Computed values

- BiGeO₂(AsO₄) in No. 1: HSE06 computed bandgap 5.17 eV
- Ca₇Hg₅O₆Br₁₂ in No. 6: DD-r²SCANH with spin-orbit coupling computed bandgap 4.65 eV
- SnF₂ in No. 225: HSE06 computed bandgap 4.36 eV
- TlAsO₃ in No. 162: HSE06 computed bandgap 4.18 eV
- IrGa₂ in No. 63: r2SCAN computed bandgap 0.00 eV
- Li3Au2I5 in C222: HSE06 computed bandgap 2.92 eV
- ZrGeTe₄ in No. 36, start: r²SCAN: GW (G₀W₀@r²SCAN) computed bandgap 0.78 eV; vs expt.: band gap = 0.5 eV (photoresponse onset)
- BeSb₂ in No. 20: DD-r²SCANH with spin-orbit coupling computed bandgap 0.86 eV
- RuSi₄P₄ in No. 1: HSE06 computed bandgap 2.24 eV; vs expt.: band gap = 1.9 eV (powder, diffuse reflectance)
- Be₅Sb₂Br₄ in No. 157: HSE06 computed bandgap 2.97 eV
- CaSnP₂Se₆ in No. 2: HSE06 computed bandgap 2.20 eV
- AlPS4 in I-4: HSE06 computed bandgap 3.37 eV